Computed values

ZnO (space group F-43m), at 3 GPa
functional: DFT-PBEsol
average volume per atom: 11.6 Å^3/atom
experiment: ZnO (P63mc) at ambient pressure: volume = 11.90 Å³/atom (293 K, diffraction)

magnesium oxide (MgO) (space group Fm-3m, no. 225)
functional: LAK
average volume per atom: 9.3 Å^3/atom
experiment: volume = 9.35 Å³/atom (300 K, diffraction)

calcite calcium carbonate (space group R-3c, no. 167)
functional: PET-OMAD-S (machine-learned potential)
average volume per atom: 12.1 Å^3/atom
experiment: volume = 12.27 Å³/atom (diffraction)

MgZn2O3 (space group I4/mmm)
functional: DFT-PBEsol
average volume per atom: 9.6 Å^3/atom